## monoclinic BiCu₂Br₆ (space group C2/m, no. 12)
r²SCAN+rVV10 results
magnetisation μ0M: 0.043 T
degree of spin polarisation at the Fermi energy: -98 %

## orthorhombic Sc₆Co₅Ga (space group Immm, no. 71)
DFT-r2SCAN results
magnetisation μ0M: 0.17 T
degree of spin polarisation at the Fermi energy: 19 %

## tetragonal LaCoPO (lanthanum cobalt phosphide oxide) (space group P4/nmm, no. 129)
DFT-r2SCAN results
magnetisation μ0M: 0.10 T
degree of spin polarisation at the Fermi energy: 35 %
experimental value: saturation moment per atom 0.075 μB (1111-type tetragonal, powder, 5 K, SQUID dc magnetization)

## rhombohedral K₃NaNp₃Se₈ (space group R-3m, no. 166)
r²SCAN+rVV10 results
magnetisation μ0M: 0.076 T

## tetragonal CeCoP (space group I4₁md, no. 109)
DFT-r2SCAN results
magnetisation μ0M: 0.019 T
degree of spin polarisation at the Fermi energy: 72 %

## rhombohedral Rb₃Tl₃CoF₈ (space group R-3m, no. 166)
r²SCAN+U results
magnetisation μ0M: 0.11 T

## monoclinic Fr₂US₃ (space group C2/m, no. 12)
r²SCAN+rVV10 results
magnetisation μ0M: 0.12 T

## tetragonal YbCo₂Si₂ (space group I4/mmm, no. 139)
DFT-r2SCAN results
magnetisation μ0M: 0.055 T
degree of spin polarisation at the Fermi energy: -52 %
experimental value: saturation moment per atom 0.136 μB (in a saturating field, along c, 0.05 K, Faraday magnetometry)

## NaAg2EuF8 (space group I422)
DFT-r2SCAN results
magnetisation μ0M: 0.56 T

## monoclinic Tl₂Ag₂USe₄ (space group C2/m, no. 12)
r²SCAN+rVV10 results
magnetisation μ0M: 0.10 T

## NaCoScCl6 (space group P-31c)
r²SCAN+U results
magnetisation μ0M: 0.16 T

## rhombohedral Rb₂Pa₃UO₁₂ (space group R-3m, no. 166)
DFT-r2SCAN results
magnetisation μ0M: 0.024 T
degree of spin polarisation at the Fermi energy: -47 %